formula  space group  functional  result  experiment
Ca₂Cu₂HfS₅  C2/m  HSE06  calculated least direct gap 1.22 eV  -
CdInON  Pca2₁  HSE06  calculated least direct gap 0.70 eV; density 6.72 g/cm³; energy above competing phases 208 meV/atom  -
Na3TeF  Pm-3m  HSE06  calculated least direct gap 3.43 eV; calculated band gap with spin-orbit coupling 3.09 eV; density 3.48 g/cm³; energy above competing phases 8 meV/atom  -
diopside-type CaMgGe₂O₆  -  HSE06  calculated least direct gap 5.29 eV  -
TiSnO₄  Cmmm  HSE06  calculated least direct gap 3.40 eV; calculated band gap with spin-orbit coupling 3.40 eV  -
PaVO₅  Pbcm  HSE06  calculated least direct gap 3.15 eV  -
aluminium arsenite  Pnma  HSE06  calculated least direct gap 4.90 eV  -
lithium niobite (LiNbO₂)  -  r2SCANh  calculated least direct gap 2.40 eV; density 5.80 g/cm³; energy above competing phases -122 meV/atom  -
ordered Ba₀.₈Sr₀.₂O  I4/m  HSE06  calculated least direct gap 3.44 eV  -
KBiO2  C2/c  HSE06  calculated least direct gap 2.87 eV; calculated band gap with spin-orbit coupling 2.83 eV; density 5.90 g/cm³; energy above competing phases -37 meV/atom  -
Sc₃VO₆  R3̄  HSE06  calculated least direct gap 2.94 eV  -
Ca2Ti3O8  C2/m  r2SCANh  calculated least direct gap 4.35 eV; density 3.68 g/cm³; energy above competing phases 8 meV/atom  -
BaCa₂O₃  P3̄m1  r2SCAN  calculated least direct gap 3.10 eV  -
LaV3O9  P21/m  HSE06  calculated least direct gap 4.38 eV; density 4.16 g/cm³; energy above competing phases 23 meV/atom  -
CeOBr₂  P6₃/mmc  HSE06+D3  calculated least direct gap 2.13 eV; density 5.88 g/cm³; energy above competing phases 82 meV/atom  -
chalcopyrite cadmium silicon diarsenide  -  HSE06  calculated least direct gap 1.43 eV; calculated band gap with spin-orbit coupling 1.39 eV  band gap = 1.51 eV (chalcopyrite), band gap = 1.55 eV
CuMg2InSe4  Cm  r2SCANh  calculated least direct gap 0.89 eV; calculated band gap with spin-orbit coupling 0.88 eV; density 4.44 g/cm³; energy above competing phases 32 meV/atom  -
Bi₂O₂(SO₄)  P2₁/c  HSE06  calculated least direct gap 4.53 eV; density 6.28 g/cm³; energy above competing phases 45 meV/atom  -
SrAg₂GeSe₄  I222  HSE06  calculated least direct gap 0.76 eV  -
perovskite magnesium metagermanate  Pnma  HSE06  calculated least direct gap 5.08 eV; calculated band gap with spin-orbit coupling 5.08 eV; density 5.28 g/cm³; energy above competing phases 110 meV/atom  MgGeO3 (Pbca): optical gap = 5.68 eV (polycrystal, 295 K, diffuse reflectance); MgGeO3 (ilmenite, R-3): density = 4.97 g/cm³
monoclinic silver orthovanadate  -  HSE06  calculated least direct gap 2.64 eV; density 5.91 g/cm³; energy above competing phases -37 meV/atom  -
LaI₂Br  Cmcm  HSE06+D3  calculated least direct gap 3.23 eV; density 5.62 g/cm³; energy above competing phases 9 meV/atom  -
Cu2MgSiSe4  I-42m  HSE06  calculated least direct gap 2.01 eV  -
CaB₂C₂  I4/mcm  HSE06  calculated least direct gap 1.69 eV  -